Crystal & Symmetry & Case & Method & Remark & Average volume per atom [Å3/atom] & observed \\
\hline
Na4Si3Ge & Pmm2 & - & r2SCAN & - & 23.8 & - \\
monoclinic PtSi$_{2}$O$_{4}$ & P2$_{1}$/c & - & rev-vdW-DF2 & - & 10.7 & - \\
GeSe & P63/mmc & - & r2SCAN & - & 22.7 & GeSe (Pnma): volume = 22.57 Å³/atom (diffraction) \\
rhombohedral YRbO$_{2}$ & R-3m & - & optB88-vdW & - & 17.2 & - \\
orthorhombic RuMo$_{3}$CN & Imm2 & -0.5% [100] uniaxial strain & PBEsol & - & 11.8 & - \\
SnGeSi2N4 & I-4 & - & optB86b-vdW & - & 12.7 & - \\
tetragonal Co$_{6}$MoTi & P4/mmm & 67% unlike-species pairs, P4/mmm ordering & EAM (force field) & - & 12.5 & - \\
monoclinic SnCdAg$_{2}$STe$_{3}$ & Cc & - & HISS & - & 31.2 & - \\
tetragonal Au$_{4}$Ni$_{3}$ & I4/mmm & - & EAM (force field) & - & 14.5 & - \\
orthorhombic AuAgPd$_{2}$W$_{2}$ & Imma & - & PET-OMat-S (machine-learned potential) & - & 16.3 & - \\
bunsenite (NiO) & - & (001) in-plane biaxial strain of +1.6% & LDA & not the ground state; doubtful & 8.4 & unstrained NiO (Fm-3m): volume = 9.08 Å³/atom (diffraction) \\
tetragonal Ge$_{2}$CdBi$_{2}$ & I4/mmm & - & HSE06 & - & 25.4 & - \\
monoclinic AgSbS$_{2}$ & C2/c & C2/c before relaxation & LDA & - & 21.5 & volume = 23.17 Å³/atom (diffraction) \\
rhombohedral VZrHfTe$_{6}$ & R3 & - & r2SCAN+D3(BJ) & - & 28.8 & - \\
ThRhAs & F-43m & - & MS2 & - & 22.3 & - \\
trigonal Sn$_{2}$InCo$_{9}$ & P-3m1 & - & PBEsol & - & 12.6 & - \\